First-principles data

* TaMo2N3 [P-6m2], -2% uniaxial strain along [0001]: PBEsol unit-cell edge length a 2.870 Å, unit-cell parameter c 16.76 Å, calculated density 11.52 g/cc, average nearest-neighbor distance ⟨d_NN⟩ 2.160 Å, shortest N nearest-neighbour distance 2.142 Å, distance from nitrogen to the furthest atom in its first coordination sphere 2.200 Å
* SiGe [P63/mmc]: PET-OMat-S (machine-learned potential) arithmetic mean of the Voigt and Reuss shear moduli 14.36 GPa, Young's modulus E in the Hill approximation 39.83 GPa, relative total energy (Pmma phase taken as zero) 371.4 meV/atom, Poisson's ratio from the Hill-averaged bulk and shear moduli 0.387, isotropic aggregate V_P 4.144 km/s, polycrystalline transverse sound velocity 1.778 km/s
* MgCdSe2 [R3m], on the lattice of MgZnSe2: PBEsol average nearest-neighbor distance ⟨d_NN⟩ 2.489 Å, mean distance between the cadmium site and the 4 closest atoms 2.543 Å
* Zn3PAs [Cmme]: MACE-MPA-0 (machine-learned potential) ΔE_f 0.0 eV atom⁻¹
* In2GaAlN4 [Pm], +2% uniaxial strain along [010]: LDA electron effective mass m* 0.13 m₀
* half-Heusler HfCoBi [F-43m]: PBEsol electron effective mass m* 1.46 m₀
* Ga2Cu [P4/mmm]: RPBE ΔE_f 0.0 eV atom⁻¹
* GaAlO3 [R3m], +0.8% biaxial strain in the (11-20) plane: HSE06@PBE theoretical E_g (direct) 4.628 eV; vs experiment: GaAlO3 (alloy, R-3c): band gap 6.45 eV (film, XPS energy-loss onset)
* GeTi3O8 [Pmmm], on the lattice of HfTi3O8: GFN1-xTB (tight binding) electron effective mass m* 1.55 m₀
* GaScO3 [R3c]: SevenNet-0 (machine-learned potential) average volume per atom 11 A^3/atom
* MgZnAl4O8 [F-43m], +2.25% biaxial strain in the (001) plane: SevenNet-l3i5 (machine-learned potential) average volume per atom 10 A^3/atom
* YAgGe [P-62m]: PET-MAD-S 1.6 (machine-learned potential) elastic tensor component C44 57.55 GPa, Poisson's ratio from the Hill-averaged bulk and shear moduli 0.254, isotropic aggregate V_P 4.548 km/s, polycrystalline transverse sound velocity 2.611 km/s, elastic-constant Debye temperature T_D 314.6 K
* cubic K2SiF6: r2SCAN total (electronic + ionic) dielectric constant 5
* Zr2CAl MAX phase [P63/mmc], on the lattice of Zr2CSn: r2SCAN average nearest-neighbor distance ⟨d_NN⟩ 2.514 Å, mean distance between the aluminum site and the 12 closest atoms 3.236 Å
* Na11Ag3Mn2O9 [P3]: r2SCAN maximum spin magnetic moment on a single atom 4.360 Bohr magnetons
* GeSi7 [P-43m]: GFN1-xTB (tight binding) average volume per atom 22 A^3/atom
* CaAgVF6 [P-31c]: PBE+U magnetization M 0.2 μ_B/atom
* HfNb3Si4 [Pmmn]: MACE-MPA-0 (machine-learned potential) average volume per atom 16 A^3/atom
* BiAlO3 [P4mm]: PBE (remark: doubtful: it includes the strain energy of another functional's geometry) ΔE_f -2.0 eV atom⁻¹
* ZrCl4 [P2/c], -1.2% uniaxial strain along [100]: PBE+D3(BJ) (remark: without LO-TO splitting) ω_max(Γ) 397 cm-1
* CaCoOS [Pmmm]: PBE average volume per atom 17 A^3/atom
* ZnCd2F2Br4 [P4/mmm]: PBEsol electron effective mass m* 0.26 m₀
* TiVMnCu [P4mm]: PET-OMat-S (machine-learned potential) arithmetic mean of the Voigt and Reuss shear moduli 45.23 GPa, Young's modulus E in the Hill approximation 123.8 GPa, elastic tensor component C11 259.7 GPa, elastic tensor component C12 105.5 GPa, elastic tensor component C13 138.9 GPa, elastic tensor component C33 163.6 GPa
* WMo3S8 [P-6m2], -1% biaxial strain in the (0001) plane: PBE+D3(BJ) minimum optical phonon frequency ω_min at the Γ point (imaginary modes negative) 23.04 cm-1, average electronic part of the relative permittivity 12.39, n_avg (long-wavelength limit, mean over directions) 3.519